DFT results

We ran rigid-ion Morse (force field) on GeSi2O6 [#21] (at p = 6 GPa) and found that its mean atomic volume is 14.3 Å3/atom.
We ran PET-OMAD-S (machine-learned potential) on Ga4Sb3Bi [#215] and found that its mean atomic volume is 29.3 Å3/atom.
When Al8P3As5 [#8] (Cm-ordered, unlike-pair fraction 46%) is calculated with PET-MAD-S 1.6 (machine-learned potential), the mean atomic volume is 22.0 Å3/atom.
We ran PBE+D3(BJ) on In3Ga3Se5Te [#8] and found that its mean atomic volume is 27.8 Å3/atom.
When CSi3O8 [#65] is calculated with SevenNet-0+D3(BJ) (machine-learned potential), the mean atomic volume is 7.6 Å3/atom.
We ran r2SCAN on Pd5NiGe3 [Amm2] (-1.6% biaxial strain in the (001) plane) and found that its mean atomic volume is 14.4 Å3/atom.
When HfTiNb2Si4 [#47] is calculated with r2SCAN, the mean atomic volume is 15.9 Å3/atom.
We ran PBE on Zn2SeTe [#115] and found that its mean atomic volume is 26.8 Å3/atom.
We ran LDA on SiC [#51] and found that its mean atomic volume is 10.4 Å3/atom. Experiment gives SiC (R3m) a volume of 10.33 Å³/atom (diffraction).
We ran PBE on BaSb2 [#205] and found that its mean atomic volume is 46.9 Å3/atom. Experiment gives BaSb2 (P21/m) a volume of 34.73 Å³/atom (293 K, diffraction).
We ran PBE on cubic perovskite CsCdF3 [#221] (under biaxial strain of +2% in the (111) plane) and found that its mean atomic volume is 19.3 Å3/atom.
When ZrTiGe2 [#187] (relaxed from P3m1) is calculated with vdW-DF-cx, the mean atomic volume is 18.8 Å3/atom.
We ran PET-MAD-S 1.6 (machine-learned potential) on Ge7C [#215] and found that its mean atomic volume is 19.7 Å3/atom.
When NbN [#189] is calculated with MACE-MPA-0 (machine-learned potential), the mean atomic volume is 11.6 Å3/atom. When NbN (Fm-3m) is measured, the volume is 10.50 Å³/atom (diffraction).
When Cd4SSeTe2 [C2/m] is calculated with LDA, the mean atomic volume is 23.3 Å3/atom.
When FePtPdNi [#10] is calculated with PBE, the mean atomic volume is 13.7 Å3/atom.